DFT results

Within r2SCANh, Ga2GeTe [I-42d, tetragonal] is found to have a V/N of 26.3 Å³ per atom. Within r²SCAN, Hf5Sn2 [C2/m] is found to have a V/N of 21.8 Å³ per atom. In the lab, BO3Sc (R-3c) shows a volume of 9.93 Å³/atom (diffraction). calcite-type BO3Sc (spin-paired calculation) was studied in r²SCAN, where its V/N equals 10.0 Å³ per atom. LaMg4In2 [P42/mnm] was studied in r²SCAN, where its V/N equals 25.4 Å³ per atom. Within r²SCAN, HgS3Sr2 [Fdd2, orthorhombic] is found to have a V/N of 26.0 Å³ per atom. Experimentally, Ag3O4V (C2/c) has a volume of 14.55 Å³/atom (153 K, diffraction). β-Ag3O4V was studied in r2SCAN+rVV10, where its V/N equals 14.9 Å³ per atom. Within r2SCANh, O2Zn [Pa-3, cubic] is found to have a V/N of 9.6 Å³ per atom. Within r²SCAN, AlTaZn2 [P4/mmm, tetragonal] is found to have a V/N of 14.9 Å³ per atom. La3O6Sc [R-3, rhombohedral] was studied in r²SCAN, where its V/N equals 16.5 Å³ per atom. Within r²SCAN, VMnCoGa [P-43m] is found to have a V/N of 12.3 Å³ per atom. Within HSE06, O10Sn4Zr [P-1, triclinic] is found to have a V/N of 12.2 Å³ per atom. Within r²SCAN, CuEuH3 [Pm-3m, cubic] is found to have a V/N of 10.0 Å³ per atom. Within r²SCAN, CNi12Pd12Si24 [Pm, monoclinic] (spin-paired calculation) is found to have a V/N of 13.3 Å³ per atom. In the lab, MnNi2Sn (Fm-3m) shows a volume of 13.85 Å³/atom (diffraction). Heusler MnNi2Sn was studied in r²SCAN, where its V/N equals 13.7 Å³ per atom. When CrDyO4 (I41/amd) is measured, the volume is 13.34 Å³/atom (diffraction). CrDyO4 [I41/amd, tetragonal] was studied in r2SCAN+U, where its V/N equals 13.1 Å³ per atom. Within r²SCAN, GaNi6Si [P4/mmm, tetragonal] is found to have a V/N of 10.7 Å³ per atom.